Computed values

PBEsol gives stannite-type Cu2HgSiTe4 (at 3 GPa) a volume per atom of 26.1 Å3/atom. rSCAN gives Ba2WGaO6 (space group Fm-3m) an average DOS within approximately ±0.2 eV of the Fermi level of 0.652 states/eV per atom. HSE06 gives BeHg3TeS3 (space group Amm2) an enthalpy of formation of -0.35 eV per atom. LDA predicts that Nb4Mn4Ni4Tl3Ga (space group P-43m) (remark: not the ground state; doubtful) has a volume per atom of 14.0 Å3/atom. r²SCAN predicts that Fe7Ni2 (space group P-3m1) (+2.4% biaxial strain in the (0001) plane) has a net magnetic moment μ of 2.40 μB/atom. TASK gives TeAsBr (space group P3m1) (on the lattice of TeAsI) a directionally averaged hole effective mass (harmonic mean) of 1.004 m_e. HSE06 predicts that Ag2CdSiS2Se2 (space group C2) (-0.8% biaxial strain in the (001) plane) has a volume per atom of 23.9 Å3/atom. PET-OMAD-S (machine-learned potential) gives In3As2Sb (space group P31m) a volume per atom of 30.3 Å3/atom. r²SCAN gives boron nitride (BN) (space group F-43m) an enthalpy of formation of -1.36 eV per atom. Experimentally, it has a formation enthalpy of -266.9 kJ/mol (powder, 298.15 K, fluorine bomb calorimetry). r²SCAN gives cotunnite (lead chloride) a volume per atom of 26.7 Å3/atom. Experimentally, it has a volume of 25.91 Å³/atom (diffraction). r²SCAN predicts that Ti3VO8 (space group C222) (-1.5% biaxial strain in the (100) plane) has a volume per atom of 11.1 Å3/atom. r2SCAN+rVV10 predicts that bcc lanthanum has a volume per atom of 37.7 Å3/atom. In the lab, La (Fm-3m) shows a volume of 37.03 Å³/atom (diffraction).